* Ir3 Ni1 (P4/mmm, no. 123): PET-OMat-S (machine-learned potential) formation energy 0.02 eV/atom
* Ni3 O2 Pb2 (R3̄m, no. 166): DFT (PBEsol) formation energy -0.44 eV/atom
* Au4 Sc1 (I4/m, no. 87): DFT (PBEsol) formation energy -0.59 eV/atom [experiment: formation enthalpy = -286.5 kJ/mol, or -0.5939 eV/atom (high-temperature direct synthesis calorimetry)]
* AlYO3 (P3m1): DFT (PBEsol) formation energy -3.11 eV/atom [experiment: AlYO3 (perovskite, Pnma): formation enthalpy = -3.7589 eV/atom (298 K)]
* TaMo2 (I4/mmm): PET-OMAD-S (machine-learned potential) formation energy -0.15 eV/atom
* C3 Hf1 Nb1 Ta1 (I4mm, no. 107): DFT (PBEsol) formation energy -0.79 eV/atom
* Cd1 Pb1 Se2 (P4̄m2, no. 115): r2SCAN meta-GGA formation energy -0.56 eV/atom
* Ag2 Au1 Sb1 (P3m1, no. 156): RPBE formation energy 0.11 eV/atom
* C1 Ta1 Ti1 (R3m, no. 160): r²SCAN+SOC (remark: doubtful: it includes the strain energy of another functional's geometry) formation energy -0.69 eV/atom
* SrAlGeH (P3m1): DFT (PBEsol) formation energy -0.55 eV/atom
* ordered Hf₀.₂₅Ti₀.₇₅N (Cmmm, no. 65): r2SCAN meta-GGA formation energy -1.91 eV/atom
* Al5 Nb1 Ta1 Ti1 (P4/mmm, no. 123): DFT (PBEsol) formation energy -0.34 eV/atom
* TiCoCu2 (P4mm): MACE-MPA-0 (machine-learned potential) formation energy -0.13 eV/atom
* F3 H5 Mg4 (Imm2, no. 44): DFT (PBE) formation energy -1.41 eV/atom
* Hf1 Mo1 N1 (P3m1, no. 156): r2SCAN meta-GGA formation energy -0.85 eV/atom
* HgAl2Te4 (I-4): DFT (PBEsol) formation energy -0.34 eV/atom